{"compound": "AgO4I", "space_group": "#121", "lab value": "AgO4I (I41/a): volume = 14.51 Å³/atom (diffraction)", "method": "DFT (LDA)", "cell volume per atom [Å3/atom]": 14.2}
{"compound": "Pb2CuHgO4", "space_group": "#123", "method": "LDA+U", "calculated energy gap [eV]": 0.00}
{"compound": "Zr2NbSnTe8", "space_group": "#10", "method": "DFT (r2SCAN)", "average DOS within approximately ±0.4 eV of the Fermi level [states/eV per atom]": 0.364}
{"compound": "GeSe", "system": "sheet, +3% biaxial strain in its plane", "method": "PET-OMat-S (machine-learned potential)", "remark": "without LO-TO splitting", "highest-frequency Γ mode without LO–TO splitting [1/cm]": 237}